Fe2SiO4 [Pnma], u: 10.0, double counting: following, bands: pbesol, kelvin: 600
functional: PBEsol+DMFT at 600 K with U = 10 eV, paramagnetic
PM-state E_gap (DMFT): 4.0 eV
maximum single-axis long-lived local moment of the paramagnetic phase from DMFT: 3.90 Bohr magnetons
largest instantaneous local magnetic moment along one axis from DMFT: 3.92 Bohr magnetons

Na2SnBr4 [Cmmm]
functional: AFQMC on cohesion (with the RPA's size correction)
AFQMC atomization energy per atom: 3.02 eV/atom
relative correlation contribution to the cohesive energy: 35.1 %

cubic FeCo3Ga4 [No. 229]
functional: DFT-r2SCAN
theoretical E_gap: 0.00 eV

tetragonal Ta9O21(PO4) [No. 82]
functional: GW (G0W0 from HSE06)
theoretical E_gap: 5.22 eV

ilmenite-type MgGeO3 [R-3]
functional: AFQMC on cohesion (against r2SCAN)
cohesive energy correction ΔE_coh from AFQMC: 0.01 eV/atom

cubic CoIn2 [No. 225]
functional: DFT-PBEsol
density ρ: 8.41 g/cm^3
energy relative to competing phases: 136 meV atom⁻¹
N(EF): 0.82 per eV per atom
observed: CoIn2 (CuMg2 type, Fddd): density 8.68 g/cm³

SnGe7 [P-43m]
functional: DFT-r2SCAN
atomic volume: 24.4 Å³ per atom

double perovskite NaLa2RuO6, (11-3) surface
functional: DFT-r2SCAN
surface energy σ: 1.04 J m-2

orthorhombic RuTaO4 [No. 65]
functional: DFT-r2SCAN
bulk modulus K: 249 GPa

orthorhombic Ca2CuNiN2 [No. 47], double counting: fixed, bands: r2scan, kelvin: 600
functional: r2SCAN+DMFT at 600 K with a fixed double counting
share of the density of states projected onto magnetic ions at the poorer gap edge in dynamical mean-field theory (0 if there is no gap or a wide band sets it): 0.00 %

monoclinic SiTeS [No. 14], (100) surface
functional: r2SCAN+rVV10
ionization potential (IP): 5.83 eV

rhombohedral Zr2IrAl3 [No. 166]
functional: DFT-r2SCAN
total magnetic moment per atom: 0.00 μ_B/atom

orthorhombic Cu2SiS3 [No. 36]
functional: DFT-r2SCAN
bulk modulus K: 88 GPa

rhombohedral KSrBr3 [No. 148]
functional: diffusion Monte Carlo on cohesion (with LDA's fixed nodes)
DMC atomization energy per atom: 3.65 eV/atom

cubic Cs2SiH6 [No. 225]
functional: DFT-HSE06
theoretical E_gap: 3.41 eV

monoclinic CsCOF3 (cesium trifluoromethoxide) [No. 14]
functional: DFT-r2SCAN
density ρ: 3.32 g/cm^3
energy relative to competing phases: -23 meV atom⁻¹
crystal binding energy relative to isolated atoms: 4.45 eV/atom

orthorhombic Sm4InSe2 [No. 63], (012) surface
functional: r2SCAN+rVV10
surface energy σ: 1.02 J m-2

Gd2Ni2O5 [P4/mmm]
functional: DFT-HSE06
heat of formation: -2.35 eV/atom

trigonal Bi4As2Se3 [No. 164]
functional: optB86b-vdW
work function difference ΔΦ between the two faces of a free-standing layer: 0.00 eV

monoclinic AlPO4 (aluminum phosphate) [No. 4]
functional: DFT-r2SCAN
atomic volume: 15.3 Å³ per atom
observed: AlPO4 (P3221): volume 12.88 Å³/atom (298 K, diffraction)

tetragonal Ta5Ge3 [No. 140]
functional: DFT-r2SCAN
density ρ: 14.12 g/cm^3
energy relative to competing phases: -52 meV atom⁻¹
crystal binding energy relative to isolated atoms: 6.85 eV/atom
N(EF): 0.38 per eV per atom

rhombohedral SrBiMnFeO6 [No. 146]
functional: DFT-r2SCAN
atomic volume: 11.6 Å³ per atom

tetragonal Ga2SiTe [No. 115]
functional: DFT-HSE06
total magnetic moment per atom: 0.00 μ_B/atom

CuAl2-type iron distannide
functional: DFT-r2SCAN
atomic volume: 19.2 Å³ per atom
observed: volume 18.97 Å³/atom (diffraction)

tetragonal Hg2GeSiAs4 [No. 82]
functional: r2SCAN+rVV10
remark: without spin-orbit coupling
theoretical E_gap: 0.00 eV

InO(OH) [Pmn21]
functional: G0W0 from r2SCAN
lowest direct r2SCAN+G0W0 bandgap: 4.03 eV
lowest direct bandgap relative to the fundamental bandgap (one-shot GW from r2SCAN): 0.00 eV
observed: optical gap 3.7 eV (at an unstated temperature, by diffuse reflectance, on a powder)

rhombohedral Sr2Ir3O8 [No. 166]
functional: DFT-r2SCAN
bulk modulus K: 129 GPa

Fe3GaAl2 [P4/mmm]
functional: DFT-r2SCAN
density ρ: 6.29 g/cm^3
energy relative to competing phases: 7 meV atom⁻¹
crystal binding energy relative to isolated atoms: 4.21 eV/atom
N(EF): 0.20 per eV per atom

orthorhombic LaSnBi [No. 63], (010) surface
functional: DFT-r2SCAN
surface energy σ: 0.87 J m-2

orthorhombic MgCdSe2 [No. 31]
functional: DFT-HSE06
theoretical E_gap: 2.38 eV

rhombohedral Ag6MnF12 [No. 148]
functional: DFT-r2SCAN
density ρ: 5.59 g/cm^3
energy relative to competing phases: 7 meV atom⁻¹
crystal binding energy relative to isolated atoms: 3.26 eV/atom
N(EF): 0.40 per eV per atom

monoclinic InAl3N4 [No. 8]
functional: DFT-HSE06
theoretical E_gap: 3.50 eV